Relaxed structures from a DFT study of Zr on Si's site in HfSiO4 (I41/amd)

They can include metastable forms and reference structures, such as a clean host or a free molecule. Learned potentials proposed many of the starting structures, and made any amorphous part.

A periodic cell (Hf16O64Si15Zr, charge +2), relaxed in HSE06 with forces of up to 0.24 eV/Å left:
96
Lattice="6.5812 -6.5812 5.9708 6.5812 6.5812 5.9708 -6.5812 -6.5812 5.9708" pbc="T T T"
O -1.236 -1.673 2.672
O 1.182 -1.576 2.67
Si -0.03 -1.607 3.757
Hf 3.417 1.602 3.933
O 3.268 -2.877 4.129
O 3.268 -0.457 4.172
O -0.012 -2.846 4.814
O -0.046 -0.421 4.872
Hf 0.022 -4.926 5.208
Si 3.232 -1.674 5.225
O 4.426 -5.011 5.561
O -2.135 -4.947 5.624
O 2.047 -4.905 5.645
O 4.606 1.622 5.721
O 2.185 1.615 5.854
O -4.704 -4.928 5.993
O 2.042 -1.685 6.327
O 4.442 -1.576 6.285
Hf 6.491 -1.537 6.59
Si 3.274 -4.948 6.703
Hf -0.024 -1.652 6.741
Si -3.245 -4.99 6.758
O 6.217 -3.525 6.839
Si 3.427 1.634 6.833
Hf 6.545 4.924 6.762
O -0.023 -6.126 7.094
O -0.037 -3.714 7.128
O 6.659 0.463 7.148
O 6.606 2.879 7.142
O 6.359 -6.058 7.252
O 3.207 -6.154 7.785
O -3.424 -3.767 7.842
O 3.351 -3.75 7.801
O -3.314 -6.157 7.86
Zr 7.511 -4.422 7.913
O 3.392 0.425 7.891
O 3.407 2.861 7.87
Hf -3.31 -8.254 8.205
Hf 3.273 -8.225 8.213
Si -0.001 -4.928 8.189
Hf 3.27 -1.653 8.226
Si 6.605 1.669 8.219
O 5.788 -5.491 8.466
O -1.236 -8.147 8.567
O 1.203 -8.135 8.566
O 7.73 -2.059 8.597
O 5.338 -1.573 8.609
O -1.227 -1.605 8.658
O 1.194 -1.624 8.66
O -1.181 -4.912 9.293
O 1.222 -4.906 9.269
O 5.402 1.645 9.307
O 7.814 1.671 9.285
Si -0.015 -8.135 9.62
Hf 3.221 -4.962 9.643
O 7.96 -4.926 9.704
Si 6.528 -1.724 9.686
Si -0.011 -1.587 9.746
Hf 3.337 1.643 9.693
Hf 9.85 1.638 9.657
O 3.289 -7.027 10.115
O 3.29 -2.864 10.102
O 9.951 -2.873 10.145
O 9.77 -0.457 10.075
O 3.215 -9.467 10.163
O 3.212 -0.41 10.172
O -0.013 -9.373 10.63
O -0.014 -6.942 10.73
O 6.652 -0.483 10.728
O 6.433 -2.946 10.752
O -0.012 -2.821 10.803
O -0.015 -0.384 10.855
Hf -0.151 -11.415 11.101
Si 3.252 -8.236 11.211
Hf 0.075 -4.878 11.203
Si 3.251 -1.657 11.201
Si 9.857 -1.649 11.194
Hf 6.735 -4.966 11.356
O 4.568 -4.966 11.458
O 2.137 -4.931 11.569
O 4.464 -8.273 12.302
O 2.036 -8.216 12.288
O 2.048 -1.66 12.298
O 8.638 -1.712 12.253
O 4.478 -1.625 12.256
O 11.06 -1.595 12.285
Si 3.388 -4.947 12.612
Hf 6.559 -1.629 12.656
O 6.634 -3.707 13.143
O 6.625 -6.145 13.169
O 3.334 -6.155 13.71
O 3.362 -3.741 13.704
Hf 3.301 -8.211 14.189
Si 6.635 -4.915 14.218
O 5.367 -4.919 15.228
O 7.821 -4.919 15.323

A periodic cell (Hf16O64Si15Zr), relaxed in HSE06 with forces of up to 0.19 eV/Å left:
96
Lattice="6.5812 -6.5812 5.9708 6.5812 6.5812 5.9708 -6.5812 -6.5812 5.9708" pbc="T T T"
O -1.21 -1.603 2.652
O 1.21 -1.602 2.653
Si 0 -1.638 3.727
Hf 3.337 1.645 3.808
O 3.294 -2.854 4.153
O 3.316 -0.432 4.155
O 0 -2.858 4.795
O -0.001 -0.432 4.818
Hf 0 -4.937 5.225
Si 3.294 -1.643 5.225
O -4.505 -4.938 5.632
O 4.505 -4.936 5.632
O -2.078 -4.937 5.655
O 2.079 -4.937 5.655
O 4.527 1.645 5.67
O 2.095 1.646 5.77
O 2.083 -1.642 6.297
O 4.505 -1.623 6.295
Hf 6.582 -1.599 6.642
Hf 6.582 4.888 6.642
Si -3.3 -4.937 6.722
Si 3.3 -4.937 6.722
Hf 0 -1.661 6.697
Si 3.331 1.645 6.776
O 6.58 -6.272 6.878
O 6.583 -3.602 6.878
O 0 -6.142 7.114
O 0 -3.731 7.114
O 6.581 0.44 7.145
O 6.582 2.849 7.146
O -3.333 -6.147 7.797
O 3.334 -6.147 7.798
O -3.335 -3.727 7.798
O 3.334 -3.727 7.798
O 3.35 0.426 7.837
O 3.351 2.863 7.838
Hf -3.299 -8.219 8.21
Hf 3.299 -8.219 8.21
Si 0 -4.937 8.195
Zr 6.581 -4.937 8.207
Hf 3.299 -1.655 8.211
Si 6.582 1.645 8.226
O -1.218 -8.168 8.583
O 1.219 -8.167 8.583
O -1.219 -1.707 8.583
O 1.219 -1.707 8.583
O 5.371 -1.69 8.623
O 7.791 -1.689 8.623
O -1.204 -4.936 9.275
O 1.205 -4.937 9.275
O 5.375 1.644 9.306
O 7.787 1.644 9.307
O 5.248 -4.937 9.542
O 7.914 -4.94 9.542
Si 0 -8.187 9.644
Si 0 -1.687 9.644
Si 6.581 -1.655 9.698
Hf 3.306 1.645 9.725
Hf 9.857 1.645 9.724
Hf 3.244 -4.937 9.78
O 3.287 -9.435 10.124
O 3.267 -7.013 10.126
O 3.267 -2.861 10.125
O 9.895 -2.86 10.125
O 3.288 -0.438 10.123
O 9.876 -0.438 10.124
O -0.001 -9.423 10.65
O 0 -0.45 10.65
O 0 -6.992 10.751
O 0 -2.882 10.751
O 6.582 -2.861 10.787
O 6.581 -0.435 10.766
Hf 0 -11.518 11.092
Si 3.288 -8.224 11.196
Hf 0 -4.937 11.196
Si 3.288 -1.649 11.195
Si 9.875 -1.649 11.196
Hf 6.581 -4.938 11.304
O 2.055 -4.937 11.64
O 4.487 -4.937 11.742
O 2.076 -8.203 12.265
O 4.499 -8.224 12.268
O 2.076 -1.67 12.265
O 11.087 -1.671 12.266
O 4.499 -1.65 12.267
O 8.664 -1.649 12.268
Si 3.251 -4.937 12.747
Hf 6.581 -1.631 12.667
O 6.582 -6.165 13.131
O 6.582 -3.708 13.131
O 3.23 -6.155 13.808
O 3.23 -3.719 13.808
Hf 3.282 -8.236 14.18
Si 6.582 -4.937 14.181
O 5.354 -4.937 15.232
O 7.809 -4.936 15.232

A periodic cell (Hf16O64Si15Zr, charge -1, net moment 1 μB), relaxed in HSE06 with forces of up to 0.22 eV/Å left:
96
Lattice="6.5812 -6.5812 5.9708 6.5812 6.5812 5.9708 -6.5812 -6.5812 5.9708" pbc="T T T"
O -1.203 -1.617 2.629
O 1.219 -1.606 2.666
Si -0.007 -1.634 3.722
Hf 3.301 1.634 3.816
O 3.339 -0.445 4.145
O 3.303 -2.867 4.16
O -0.003 -2.867 4.784
O -0.067 -0.458 4.84
Hf 0.001 -4.941 5.223
Si 3.295 -1.647 5.221
O 4.484 -5.005 5.603
O -4.482 -4.875 5.603
O -2.073 -4.937 5.66
O 2.075 -4.946 5.66
O 4.53 1.639 5.668
O 2.103 1.673 5.801
O 2.074 -1.637 6.282
O 4.496 -1.605 6.299
Hf 6.574 -1.643 6.628
Hf 6.588 4.921 6.626
Si -3.307 -4.933 6.722
Si 3.308 -4.948 6.721
Hf -0.009 -1.667 6.691
O 6.764 -6.262 6.79
O 6.401 -3.624 6.795
Si 3.347 1.648 6.785
O 0.001 -6.146 7.11
O 0.001 -3.737 7.109
O 6.576 0.43 7.143
O 6.59 2.848 7.142
O -3.334 -6.16 7.777
O 3.33 -6.145 7.813
O -3.325 -3.737 7.814
O 3.334 -3.721 7.776
O 3.357 0.425 7.842
O 3.377 2.869 7.842
Hf -3.297 -8.224 8.208
Hf 3.31 -8.213 8.206
Si 0.002 -4.941 8.198
Zr 6.584 -4.946 8.209
Hf 3.298 -1.658 8.207
Si 6.582 1.64 8.217
O -1.214 -8.167 8.573
O 1.229 -8.149 8.574
O -1.228 -1.735 8.572
O 1.216 -1.717 8.572
O 5.362 -1.693 8.638
O 7.785 -1.69 8.6
O -1.208 -4.948 9.272
O 1.211 -4.935 9.272
O 5.378 1.641 9.305
O 7.787 1.641 9.305
Si 0.008 -8.177 9.631
O 7.903 -5.124 9.624
O 5.264 -4.751 9.622
Si -0.007 -1.706 9.629
Si 6.589 -1.667 9.693
Hf 9.857 1.63 9.724
Hf 3.307 1.65 9.723
Hf 3.285 -4.934 9.784
O 3.302 -9.427 10.11
O 3.287 -7.011 10.129
O 3.244 -2.855 10.116
O 9.878 -2.871 10.13
O 9.862 -0.455 10.11
O 3.278 -0.433 10.132
O 0.031 -9.421 10.616
O -0.031 -0.461 10.612
O 0 -6.994 10.747
O 0.001 -2.889 10.747
O 6.649 -2.841 10.813
O 6.587 -0.433 10.754
Hf 0 -11.523 11.087
Si 3.288 -8.228 11.192
Hf 0.001 -4.942 11.191
Si 3.288 -1.653 11.193
Si 9.876 -1.653 11.192
Hf 6.583 -4.94 11.294
O 2.054 -4.941 11.637
O 4.481 -4.975 11.77
O 2.071 -8.226 12.255
O 4.486 -8.242 12.275
O 2.087 -1.698 12.27
O 4.508 -1.662 12.253
O 11.094 -1.656 12.254
O 8.677 -1.639 12.276
Hf 6.593 -1.634 12.663
Si 3.237 -4.949 12.755
O 6.584 -6.176 13.136
O 6.581 -3.706 13.136
O 3.207 -6.169 13.812
O 3.227 -3.726 13.812
Hf 3.273 -8.251 14.179
Si 6.582 -4.941 14.178
O 5.346 -4.94 15.218
O 7.818 -4.941 15.219

A periodic cell (Hf16O64Si15Zr, charge -2), relaxed in HSE06 with forces of up to 0.19 eV/Å left:
96
Lattice="6.5812 -6.5812 5.9708 6.5812 6.5812 5.9708 -6.5812 -6.5812 5.9708" pbc="T T T"
O 1.2 -1.623 2.65
O -1.218 -1.537 2.637
Si -0.01 -1.625 3.724
Hf 3.204 1.641 3.748
O 3.3 -2.834 4.146
O 3.305 -0.424 4.132
O -0.017 -2.859 4.78
O -0.012 -0.448 4.837
Hf 0.097 -4.933 5.243
Si 3.283 -1.626 5.214
O 4.553 -4.946 5.545
O -4.461 -4.931 5.587
O 2.18 -4.935 5.632
O -2.049 -4.932 5.652
O 4.571 1.642 5.661
O 2.157 1.653 5.704
O 2.059 -1.573 6.263
O 4.491 -1.631 6.294
Hf 6.578 -1.615 6.64
Hf 6.579 4.914 6.641
Si -3.289 -4.937 6.706
Hf -0.002 -1.645 6.693
Si 3.373 1.645 6.747
Si 3.487 -4.96 6.821
O 6.678 -6.259 6.892
O 6.659 -3.606 6.89
O -0.013 -6.144 7.111
O -0.009 -3.725 7.111
O 6.611 0.438 7.148
O 6.611 2.856 7.145
O 2.889 -6.256 7.695
O 2.963 -3.627 7.696
O -3.342 -6.16 7.764
O -3.352 -3.719 7.769
O 3.354 0.432 7.82
O 3.361 2.859 7.821
Hf -3.318 -8.238 8.197
Hf 3.253 -8.216 8.194
Si -0.058 -4.934 8.197
Zr 6.191 -4.928 8.187
Hf 3.253 -1.656 8.198
Si 6.602 1.649 8.224
O -1.238 -8.179 8.573
O 1.192 -8.202 8.601
O 5.36 -1.755 8.619
O -1.239 -1.687 8.576
O 1.191 -1.684 8.595
O 7.777 -1.67 8.612
O -1.283 -4.936 9.243
O 1.114 -4.925 9.312
O 5.387 1.648 9.29
O 7.787 1.654 9.325
O 7.763 -4.965 9.469
Hf 3.242 -4.937 9.46
Si -0.031 -8.192 9.646
Si -0.028 -1.681 9.645
Si 6.576 -1.66 9.697
Hf 3.336 1.647 9.718
Hf 9.864 1.643 9.751
O 5.185 -4.849 9.889
O 3.301 -9.418 10.115
O 3.288 -6.99 10.072
O 3.251 -2.871 10.07
O 9.886 -2.872 10.102
O 9.871 -0.462 10.12
O 3.297 -0.446 10.12
O -0.035 -9.42 10.664
O -0.027 -6.996 10.749
O -0.021 -0.451 10.662
O 6.569 -0.422 10.748
O -0.033 -2.872 10.752
O 6.612 -2.829 10.817
Hf 0.048 -11.518 11.095
Si 3.291 -8.182 11.166
Hf 0.045 -4.933 11.19
Si 3.285 -1.686 11.166
Si 9.862 -1.672 11.186
Hf 6.61 -4.931 11.33
O 2.161 -4.94 11.601
O 2.067 -8.179 12.226
O 4.737 -4.983 12.189
O 2.07 -1.689 12.237
O 4.492 -1.695 12.248
O 8.644 -1.732 12.241
O 4.487 -8.188 12.259
O 11.072 -1.649 12.263
Hf 6.583 -1.641 12.663
Si 3.289 -4.947 12.769
O 6.76 -6.193 13.169
O 6.733 -3.682 13.165
O 3.132 -6.166 13.844
O 3.158 -3.714 13.832
Hf 3.26 -8.221 14.173
Si 6.619 -4.938 14.171
O 5.38 -4.944 15.198
O 7.833 -4.928 15.256

A periodic cell (Hf16O64Si15Zr, charge -3, net moment 1 μB), relaxed in HSE06:
96
Lattice="6.5812 -6.5812 5.9708 6.5812 6.5812 5.9708 -6.5812 -6.5812 5.9708" pbc="T T T"
O -1.252 -1.598 2.728
O 1.193 -1.565 2.673
Si -0.003 -1.663 3.749
Hf 3.343 1.671 3.827
O 3.117 -2.749 4.039
O 3.326 -0.388 4.187
O 0.031 -2.885 4.811
O 0.055 -0.473 4.85
Si 3.293 -1.643 5.205
Hf 0.122 -4.966 5.253
O 4.421 -4.334 5.367
O -4.42 -4.871 5.605
O 2.22 -5.082 5.682
O -1.996 -4.96 5.683
O 4.542 1.665 5.686
O 2.118 1.653 5.787
O 2.115 -1.689 6.319
O 4.521 -1.641 6.261
O 5.18 -5.943 6.707
Si 3.639 -5.071 6.689
Si -3.247 -4.904 6.713
Hf 0.031 -1.655 6.719
Hf 6.602 -1.663 6.661
Hf 6.49 5.276 6.727
Si 3.352 1.629 6.794
O 6.672 -3.66 6.96
O 0.028 -6.157 7.14
O 0.076 -3.738 7.13
O 6.613 0.439 7.165
O 6.62 2.89 7.153
O -3.376 -6.111 7.799
O 3.493 -3.811 7.799
O -3.251 -3.696 7.794
O 3.381 0.385 7.824
O 3.109 -6.181 7.875
O 3.329 2.83 7.873
Zr 6.742 -5.308 8.053
Hf -3.349 -8.194 8.182
Hf 3.266 -8.211 8.232
Si 0.043 -4.943 8.221
Hf 3.333 -1.727 8.195
Si 6.596 1.679 8.215
O -1.245 -8.172 8.613
O 1.186 -8.201 8.59
O -1.18 -1.652 8.582
O 1.245 -1.662 8.611
O 5.394 -1.672 8.605
O 7.825 -1.662 8.661
O -1.201 -4.951 9.251
O 1.222 -4.912 9.311
O 5.399 1.649 9.315
O 7.801 1.649 9.32
O 5.334 -5.104 9.47
O 7.948 -4.878 9.562
Si -0.015 -8.155 9.672
Hf 3.326 -4.972 9.703
Si 0.019 -1.667 9.681
Si 6.588 -1.667 9.696
Hf 3.314 1.631 9.739
Hf 9.878 1.716 9.712
O 3.303 -9.439 10.14
O 3.29 -2.87 10.118
O 9.903 -2.831 10.119
O 3.304 -0.455 10.118
O 9.951 -0.419 10.149
O 3.249 -7.028 10.166
O 0.049 -9.368 10.701
O -0.01 -2.905 10.681
O -0.014 -0.436 10.713
O 0.007 -6.956 10.762
O 6.534 -2.856 10.793
O 6.574 -0.447 10.77
Hf -0.091 -11.484 11.194
Si 3.301 -8.24 11.218
Hf 0.041 -4.866 11.234
Hf 6.604 -4.94 11.216
Si 3.258 -1.657 11.196
Si 9.859 -1.641 11.213
O 2.097 -4.933 11.623
O 4.527 -4.938 11.709
O 8.607 -1.669 12.236
O 2.106 -8.218 12.302
O 4.532 -8.232 12.267
O 11.004 -1.77 12.329
O 2.051 -1.643 12.264
O 4.478 -1.642 12.268
Si 3.287 -4.937 12.716
Hf 6.559 -1.652 12.68
O 6.642 -6.168 13.096
O 6.59 -3.717 13.12
O 3.246 -6.16 13.771
O 3.26 -3.705 13.764
Hf 3.311 -8.213 14.2
Si 6.608 -4.955 14.171
O 5.335 -5.009 15.141
O 7.818 -4.95 15.233

A periodic cell (Hf16O64Si15Zr, charge -4), relaxed in HSE06 with forces of up to 0.21 eV/Å left:
96
Lattice="6.5812 -6.5812 5.9708 6.5812 6.5812 5.9708 -6.5812 -6.5812 5.9708" pbc="T T T"
O 1.226 -1.759 2.672
O -1.292 -1.708 2.768
Si 0.006 -1.633 3.718
Hf 3.344 1.665 3.825
O 3.165 -2.75 4.04
O 3.298 -0.391 4.184
O 0.033 -2.852 4.829
O 0.082 -0.458 4.842
Hf 0.119 -4.942 5.242
Si 3.297 -1.644 5.204
O 4.41 -4.331 5.362
O -4.398 -4.874 5.584
O 2.21 -5.07 5.682
O -1.988 -4.952 5.687
O 4.534 1.642 5.677
O 2.112 1.641 5.799
O 2.121 -1.697 6.32
O 4.521 -1.628 6.26
Hf 6.604 -1.665 6.636
O 5.168 -5.901 6.716
Si 3.633 -5.063 6.687
Si -3.247 -4.911 6.711
Hf 0.033 -1.651 6.712
Si 3.352 1.621 6.793
Hf 6.524 5.459 6.835
O 6.683 -3.64 6.903
O 0.031 -6.151 7.119
O 0.075 -3.733 7.138
O 6.606 2.837 7.111
O 6.612 0.401 7.191
O -3.352 -6.112 7.803
O 3.484 -3.804 7.8
O -3.262 -3.698 7.789
O 3.392 0.38 7.823
O 3.105 -6.174 7.876
O 3.327 2.825 7.865
Zr 6.702 -5.224 8.118
Hf -3.353 -8.2 8.178
Hf 3.284 -8.213 8.222
Si 0.035 -4.949 8.214
Hf 3.33 -1.725 8.201
Si 6.594 1.668 8.206
O -1.238 -8.155 8.598
O 1.19 -8.184 8.575
O 5.394 -1.697 8.61
O -1.181 -1.633 8.575
O 1.246 -1.64 8.612
O 7.834 -1.685 8.67
O -1.217 -4.984 9.227
O 1.217 -4.945 9.297
O 5.401 1.656 9.316
O 7.799 1.661 9.317
O 5.299 -5.074 9.523
O 7.953 -4.839 9.584
Si -0.01 -8.148 9.658
Hf 3.302 -4.976 9.71
Si 0.014 -1.668 9.689
Si 6.591 -1.671 9.695
Hf 3.312 1.635 9.735
Hf 9.883 1.719 9.713
O 3.273 -9.444 10.144
O 3.266 -2.87 10.129
O 9.938 -2.833 10.129
O 3.321 -0.455 10.114
O 3.251 -7.03 10.166
O 9.951 -0.419 10.15
O -0.017 -2.972 10.582
O 0.051 -9.363 10.672
O -0.026 -0.445 10.723
O 0.007 -6.954 10.757
O 6.533 -2.848 10.808
O 6.579 -0.44 10.757
Hf -0.085 -11.503 11.216
Si 3.3 -8.243 11.214
Hf 0.032 -4.859 11.236
Hf 6.598 -4.935 11.239
Si 3.255 -1.648 11.199
Si 9.887 -1.638 11.221
O 2.097 -4.947 11.62
O 4.527 -4.949 11.741
O 8.617 -1.679 12.224
O 2.11 -8.211 12.302
O 4.53 -8.232 12.262
O 4.483 -1.65 12.26
O 11.025 -1.73 12.344
O 2.055 -1.599 12.268
Si 3.277 -4.946 12.724
Hf 6.567 -1.644 12.673
O 6.641 -6.164 13.092
O 6.593 -3.714 13.13
O 3.221 -6.167 13.777
O 3.258 -3.712 13.762
Hf 3.315 -8.214 14.207
Si 6.604 -4.957 14.178
O 5.322 -5.022 15.125
O 7.823 -4.964 15.224

A periodic cell (Hf16O64Si15Zr, charge +1, net moment 1 μB), relaxed in HSE06 with forces of up to 0.19 eV/Å left:
96
Lattice="6.5812 -6.5812 5.9708 6.5812 6.5812 5.9708 -6.5812 -6.5812 5.9708" pbc="T T T"
O -1.203 -1.59 2.636
O 1.202 -1.583 2.636
Si -0.001 -1.624 3.727
Hf 3.351 1.645 3.809
O 3.307 -2.866 4.158
O 3.308 -0.438 4.152
O 0.002 -2.851 4.783
O -0.002 -0.416 4.809
Hf 0.001 -4.933 5.226
Si 3.294 -1.646 5.227
O -2.097 -4.93 5.647
O 2.104 -4.931 5.645
O -4.536 -4.977 5.678
O 4.547 -4.98 5.69
O 4.529 1.64 5.666
O 2.094 1.643 5.766
O 2.081 -1.645 6.295
O 4.506 -1.625 6.296
Hf 6.583 -1.598 6.644
Hf 6.581 4.805 6.631
Si -3.296 -4.941 6.737
Si 3.298 -4.942 6.741
Hf 0 -1.656 6.7
Si 3.332 1.644 6.771
O 6.573 -6.283 6.865
O 6.589 -3.606 6.87
O 0.002 -6.134 7.104
O 0.002 -3.73 7.106
O 6.581 0.431 7.144
O 6.582 2.829 7.146
O 3.321 -6.151 7.812
O -3.322 -6.15 7.809
O -3.332 -3.728 7.803
O 3.331 -3.728 7.805
O 3.352 0.43 7.837
O 3.365 2.866 7.83
Hf -3.284 -8.219 8.214
Hf 3.286 -8.221 8.215
Si 0 -4.932 8.191
Zr 6.578 -4.894 8.237
Hf 3.297 -1.655 8.209
Si 6.582 1.625 8.229
O -1.217 -8.161 8.579
O 1.218 -8.162 8.579
O -1.217 -1.703 8.583
O 1.218 -1.702 8.583
O 5.372 -1.697 8.623
O 7.793 -1.694 8.623
O -1.203 -4.937 9.272
O 1.202 -4.937 9.273
O 5.377 1.64 9.307
O 7.788 1.639 9.307
O 5.245 -4.908 9.541
O 7.915 -4.916 9.539
Si 0 -8.182 9.639
Si 0 -1.676 9.645
Si 6.582 -1.651 9.697
Hf 3.314 1.639 9.71
Hf 9.85 1.637 9.707
Hf 3.23 -4.936 9.783
O 3.276 -9.444 10.127
O 3.275 -7.017 10.124
O 3.254 -2.86 10.131
O 9.907 -2.86 10.13
O 3.287 -0.433 10.121
O 9.879 -0.433 10.122
O 0 -9.42 10.642
O 0 -2.885 10.748
O 0 -0.44 10.652
O 0 -6.994 10.751
O 6.583 -2.856 10.79
O 6.582 -0.43 10.765
Hf 0.007 -11.482 11.051
Si 3.288 -8.227 11.197
Hf -0.001 -4.952 11.182
Si 3.284 -1.643 11.193
Si 9.879 -1.645 11.193
Hf 6.581 -4.928 11.32
O 2.051 -4.941 11.638
O 4.487 -4.938 11.738
O 2.077 -8.205 12.266
O 4.502 -8.228 12.266
O 2.065 -1.64 12.264
O 4.491 -1.649 12.269
O 8.671 -1.649 12.269
O 11.097 -1.644 12.264
Si 3.248 -4.937 12.742
Hf 6.582 -1.625 12.663
O 6.581 -6.161 13.134
O 6.581 -3.701 13.13
O 3.23 -6.151 13.808
O 3.214 -3.714 13.801
Hf 3.286 -8.237 14.178
Si 6.581 -4.929 14.177
O 5.351 -4.922 15.23
O 7.813 -4.923 15.227

A periodic cell (Hf16O64Si15Zr, charge -4, net moment 2 μB), relaxed in HSE06 with forces of up to 0.13 eV/Å left:
96
Lattice="6.5812 -6.5812 5.9708 6.5812 6.5812 5.9708 -6.5812 -6.5812 5.9708" pbc="T T T"
O 1.158 -1.427 2.665
O -1.314 -1.734 2.752
Si -0.05 -1.623 3.737
Hf 3.342 1.692 3.839
O 3.086 -2.74 4.037
O 3.32 -0.38 4.177
O 0.06 -2.863 4.793
O 0.014 -0.463 4.87
Si 3.285 -1.632 5.202
Hf 0.136 -4.95 5.253
O 4.434 -4.338 5.366
O -4.405 -4.834 5.59
O 2.232 -5.082 5.686
O -1.989 -4.955 5.689
O 4.551 1.672 5.69
O 2.125 1.631 5.789
O 2.108 -1.67 6.316
O 4.511 -1.644 6.256
O 5.218 -5.958 6.692
Si 3.675 -5.074 6.691
Si -3.247 -4.875 6.71
Hf 6.597 -1.753 6.689
Hf 0.026 -1.644 6.709
Hf 6.461 5.237 6.686
Si 3.357 1.62 6.794
O 6.602 -3.682 7.048
O 0.035 -6.157 7.142
O 0.086 -3.738 7.123
O 6.615 0.432 7.164
O 6.645 2.886 7.153
O -3.437 -6.085 7.789
O 3.497 -3.808 7.793
O -3.218 -3.674 7.792
O 3.393 0.377 7.825
O 3.144 -6.184 7.872
O 3.316 2.825 7.869
Zr 6.917 -5.562 8.035
Hf -3.365 -8.18 8.179
Hf 3.254 -8.221 8.236
Si 0.058 -4.941 8.222
Hf 3.333 -1.732 8.191
Si 6.601 1.67 8.211
O -1.26 -8.187 8.627
O 1.173 -8.209 8.595
O -1.186 -1.669 8.564
O 1.246 -1.684 8.607
O 5.381 -1.645 8.621
O 7.825 -1.657 8.68
O -1.197 -4.956 9.239
O 1.24 -4.912 9.307
O 7.808 1.648 9.321
O 5.402 1.657 9.314
O 5.376 -5.045 9.458
O 7.973 -4.777 9.574
Si -0.024 -8.172 9.688
Hf 3.397 -4.968 9.695
Si 0.011 -1.69 9.666
Si 6.579 -1.649 9.703
Hf 3.31 1.636 9.732
Hf 9.893 1.724 9.715
O 3.264 -9.442 10.145
O 3.305 -2.865 10.114
O 9.913 -2.815 10.118
O 3.286 -0.448 10.127
O 9.945 -0.408 10.145
O 3.253 -7.027 10.165
O 0.062 -9.383 10.723
O -0.026 -2.926 10.673
O -0.038 -0.452 10.676
O -0.003 -6.96 10.753
O 6.511 -2.824 10.812
O 6.571 -0.424 10.772
Si 3.288 -8.239 11.217
Hf 0.058 -4.899 11.232
Hf 6.601 -4.918 11.176
Si 3.257 -1.657 11.196
Si 9.84 -1.628 11.209
Hf -0.063 -11.516 11.266
O 2.103 -4.93 11.621
O 4.53 -4.92 11.713
O 8.587 -1.659 12.228
O 2.104 -8.221 12.313
O 4.527 -8.235 12.255
O 10.976 -1.77 12.328
O 2.053 -1.68 12.263
O 4.472 -1.614 12.278
Si 3.286 -4.925 12.716
Hf 6.55 -1.65 12.69
O 6.639 -6.171 13.101
O 6.597 -3.71 13.121
O 3.251 -6.154 13.765
O 3.249 -3.692 13.766
Hf 3.306 -8.203 14.196
Si 6.609 -4.954 14.172
O 5.324 -4.994 15.123
O 7.83 -4.962 15.223

A periodic cell (Hf16O64Si15Zr, charge -3, net moment 3 μB), relaxed in HSE06 with forces of up to 0.21 eV/Å left:
96
Lattice="6.5812 -6.5812 5.9708 6.5812 6.5812 5.9708 -6.5812 -6.5812 5.9708" pbc="T T T"
O 1.138 -1.424 2.646
O -1.297 -1.743 2.728
Si -0.049 -1.634 3.746
Hf 3.332 1.692 3.837
O 3.072 -2.739 4.033
O 3.319 -0.381 4.177
O 0.057 -2.872 4.796
O 0.011 -0.47 4.867
Si 3.28 -1.632 5.204
Hf 0.132 -4.951 5.264
O 4.423 -4.314 5.364
O -4.45 -4.887 5.621
O 2.237 -5.085 5.691
O -2.01 -4.955 5.684
O 4.554 1.681 5.694
O 2.126 1.644 5.773
O 2.104 -1.672 6.322
O 4.511 -1.639 6.255
O 5.262 -5.945 6.669
Si 3.69 -5.07 6.689
Si -3.259 -4.877 6.714
Hf 6.594 -1.747 6.697
Hf 0.027 -1.64 6.724
Hf 6.447 5.026 6.699
Si 3.353 1.625 6.792
O 6.613 -3.691 7.019
O 0.029 -6.149 7.148
O 0.077 -3.729 7.128
O 6.611 0.445 7.152
O 6.634 2.896 7.174
O -3.456 -6.09 7.793
O 3.512 -3.81 7.795
O -3.218 -3.675 7.794
O 3.379 0.382 7.827
O 3.18 -6.195 7.857
O 3.312 2.827 7.873
Zr 6.946 -5.586 7.98
Hf -3.357 -8.184 8.184
Hf 3.243 -8.226 8.243
Si 0.06 -4.931 8.227
Hf 3.334 -1.731 8.192
Si 6.591 1.658 8.223
O -1.266 -8.169 8.618
O 1.171 -8.198 8.594
O 1.249 -1.681 8.623
O -1.178 -1.634 8.603
O 5.385 -1.641 8.615
O 7.826 -1.645 8.672
O -1.188 -4.938 9.259
O 1.247 -4.899 9.311
O 7.803 1.645 9.319
O 5.391 1.651 9.315
O 5.412 -5.081 9.422
O 7.956 -4.821 9.545
Si -0.031 -8.151 9.674
Hf 3.426 -4.971 9.681
Si 0.029 -1.645 9.696
Si 6.583 -1.647 9.7
Hf 3.302 1.624 9.737
Hf 9.877 1.721 9.711
O 3.31 -2.873 10.115
O 9.895 -2.817 10.115
O 3.281 -0.454 10.126
O 3.258 -9.453 10.159
O 3.266 -7.034 10.158
O 9.955 -0.404 10.156
O 0.039 -9.367 10.704
O -0.032 -2.873 10.739
O 0 -6.954 10.753
O 6.52 -2.829 10.802
O 0.035 -0.435 10.753
O 6.571 -0.425 10.776
Hf -0.104 -11.434 11.199
Si 3.291 -8.24 11.223
Hf 0.059 -4.912 11.216
Hf 6.603 -4.925 11.155
Si 3.253 -1.664 11.195
Si 9.837 -1.631 11.208
O 2.096 -4.926 11.626
O 4.528 -4.924 11.688
O 8.595 -1.652 12.239
O 2.1 -8.212 12.312
O 4.528 -8.235 12.27
O 10.985 -1.803 12.32
O 2.045 -1.685 12.27
O 4.465 -1.613 12.278
Si 3.291 -4.926 12.707
Hf 6.548 -1.647 12.68
O 6.639 -6.164 13.1
O 6.586 -3.702 13.114
O 3.267 -6.147 13.769
O 3.257 -3.693 13.763
Hf 3.31 -8.201 14.2
Si 6.609 -4.943 14.163
O 5.341 -4.981 15.151
O 7.819 -4.939 15.231
